Calculated properties

Sc3Ga2AlN6 (Cm), on the lattice of Sc3In2AlN6; PBEsol; calculated smallest valence-to-conduction band gap at the same k-point: 1.531 eV
GeSi$_{7}$ (R3m, no. 160), under biaxial strain of +2% in the (0001) plane; PBEsol; calculated smallest valence-to-conduction band gap at the same k-point: 0.771 eV
Ba2PbGeF12 (C2/m), -4.5% uniaxial strain along [010], other dimensions held; HSE06@PBE; calculated smallest valence-to-conduction band gap at the same k-point: 5.575 eV
MgZnO$_{2}$ (I-42d, no. 122), under biaxial strain of +1% in the (100) plane; r²SCAN; calculated smallest valence-to-conduction band gap at the same k-point: 2.553 eV; vs measured: MgZnO2 (alloy, P63mc): band gap 4.5 eV (film)
SiGe (P6$_{3}$mc, no. 186), under biaxial strain of -1.5% in the (11-20) plane; SCAN; calculated smallest valence-to-conduction band gap at the same k-point: 0.457 eV
HfF$_{2}$Br$_{2}$ (Cmmm, no. 65); GLLB-SC; calculated smallest valence-to-conduction band gap at the same k-point: 4.778 eV
InAlSeTe (P3m1, no. 156), under biaxial strain of -0.8% in the (0001) plane; rev-vdW-DF2; calculated smallest valence-to-conduction band gap at the same k-point: 0.317 eV
CuYS2 (Pnma), on the lattice of CuSbS2; HSE06; calculated smallest valence-to-conduction band gap at the same k-point: 2.083 eV
ZnPbZr$_{2}$S$_{6}$ (Pmm2, no. 25); HSE06@PBE; calculated smallest valence-to-conduction band gap at the same k-point: 2.842 eV
half-Heusler YNiBi; HSE06; calculated smallest valence-to-conduction band gap at the same k-point: 1.446 eV
Be$_{2}$AsI (P3m1, no. 156); HSE06; calculated smallest valence-to-conduction band gap at the same k-point: 2.871 eV
argutite (GeO$_{2}$); r²SCAN; calculated smallest valence-to-conduction band gap at the same k-point: 2.514 eV; vs measured: band gap 4.6 eV (rutile)
W$_{2}$Mo$_{2}$S$_{7}$Se (Pm, no. 6), ε_[010] = -2%, uniaxial; WC; calculated smallest valence-to-conduction band gap at the same k-point: 1.309 eV
Ruddlesden-Popper Sr$_{2}$ZrO$_{4}$, under biaxial strain of +1.6% in the (001) plane; r²SCAN; calculated smallest valence-to-conduction band gap at the same k-point: 3.757 eV
NaAgO (I4/mmm, no. 139); r²SCAN; calculated smallest valence-to-conduction band gap at the same k-point: 1.746 eV
wurtzite ZnO; PBE; calculated smallest valence-to-conduction band gap at the same k-point: 0.719 eV; vs measured: band gap 3.2 eV (wurtzite)
InGa$_{2}$AlSb$_{4}$ (Pmm2, no. 25); HSE06@PBE; calculated smallest valence-to-conduction band gap at the same k-point: 0.830 eV
LiBr, 2D form, biaxially strained in plane by +1.6%; HSE06@PBE; calculated smallest valence-to-conduction band gap at the same k-point: 6.455 eV
Mg$_{2}$ZnO$_{3}$ (C2/m, no. 12), under biaxial strain of -3% in the (001) plane; PBEsol; calculated smallest valence-to-conduction band gap at the same k-point: 3.604 eV
WO3 (P4/nmm); LAK; calculated smallest valence-to-conduction band gap at the same k-point: 1.119 eV; vs measured: WO3 (P21/c): smallest direct gap 3.5 eV (direct optical gap, photoelectrochemical)
Ag$_{3}$Cu$_{2}$Cl$_{5}$ (C2/m, no. 12), under biaxial strain of -3% in the (010) plane; PBE+U; calculated smallest valence-to-conduction band gap at the same k-point: 1.210 eV
α-Ga$_{2}$O$_{3}$ (R-3c, no. 167); PBE; calculated smallest valence-to-conduction band gap at the same k-point: 3.020 eV; vs measured: smallest direct gap 5.3 eV (α (corundum))
MgCdGa2Al2O8 (Imm2), +2% uniaxial strain along [100]; PBEsol; calculated smallest valence-to-conduction band gap at the same k-point: 2.702 eV
MgCdHF$_{3}$ (Cmcm, no. 63), under 6 GPa; PBE0@PBE; calculated smallest valence-to-conduction band gap at the same k-point: 7.474 eV
TiSe$_{2}$O$_{6}$ (P2$_{1}$/c, no. 14), under biaxial strain of +1.5% in the (100) plane; r2SCAN+D3(BJ)-ATM; calculated smallest valence-to-conduction band gap at the same k-point: 2.991 eV
Rb$_{2}$AgYCl$_{6}$ (Fm-3m, no. 225), constrained to the Rb$_{2}$AgSbCl$_{6}$ lattice; PBE0@PBE; calculated smallest valence-to-conduction band gap at the same k-point: 6.594 eV
MgCd$_{5}$S$_{3}$Se$_{3}$ (P3m1, no. 156); revPBE; calculated smallest valence-to-conduction band gap at the same k-point: 1.049 eV
Zn$_{2}$PCl, 2D form; PW91+SOC (remark: doubtful: the gap is so narrow that the bands may be crossed or inverted); calculated smallest valence-to-conduction band gap at the same k-point: 0.042 eV
Hg2ClI (I4mm); GW (G0W0 from PBE); calculated smallest valence-to-conduction band gap at the same k-point: 3.620 eV
HfTiO$_{4}$ (P2$_{1}$/m, no. 11), under 3 GPa; PBE; calculated smallest valence-to-conduction band gap at the same k-point: 2.899 eV
TiHf$_{2}$O$_{6}$ (C222, no. 21), shear strain of +3.6% between the [100] and [010] directions; HSEsol; calculated smallest valence-to-conduction band gap at the same k-point: 6.114 eV
Mo$_{2}$S$_{3}$Se, 2D form, uniaxial strain of +1.5% parallel to the shortest primitive vector, no Poisson relaxation; HSE06@PBE; calculated smallest valence-to-conduction band gap at the same k-point: 2.050 eV